{"formula": "zirconium niobium selenide ZrNbSe₄", "sg": "No. 10", "xc": "optB86b-vdW", "calculated Eg [eV]": 0.0}
{"formula": "thallium cadmium chloride Tl₂CdCl₄", "sg": "No. 4", "xc": "r2SCAN+rVV10", "calculated Eg [eV]": 3.8}
{"formula": "3R-gallium selenide", "experiment": "band gap 2.0 eV", "xc": "HSE06+D3", "calculated Eg [eV]": 1.7}
{"formula": "B₄HW₂", "sg": "No. 156", "case": "non-spin-polarized", "xc": "r2SCAN", "calculated Eg [eV]": 0.0}
{"formula": "thallium aluminum selenide TlAlSe₂", "sg": "No. 119", "xc": "HSE06+D3", "calculated Eg [eV]": 1.8}
{"formula": "silver zinc fluoride AgZnF₅", "sg": "No. 2", "xc": "HSE06", "calculated Eg [eV]": 2.2}
{"formula": "O₅Pr₂S₂Ti₂", "sg": "No. 139", "xc": "HSE06", "remark": "4f levels left out", "calculated Eg [eV]": 2.1}
{"formula": "thorium copper phosphide ThCu₂P₂", "sg": "No. 164", "xc": "HSE06", "calculated Eg [eV]": 0.3}
{"formula": "KVO2(OH)2", "sg": "Fdd2", "xc": "B3LYP", "calculated Eg [eV]": 5.8}
{"formula": "lead magnesium molybdenum oxide Pb₂MgMoO₆", "sg": "No. 146", "xc": "r2SCAN", "calculated Eg [eV]": 1.8}
{"formula": "marcasite-type ruthenium diantimonide", "experiment": "band gap 0.29 eV (marcasite, single crystal, electrical resistivity)", "xc": "HSE06", "calculated Eg [eV]": 0.5}
{"formula": "lithium silver iodide LiAgI₂", "sg": "No. 141", "xc": "HSE06", "calculated Eg [eV]": 2.4}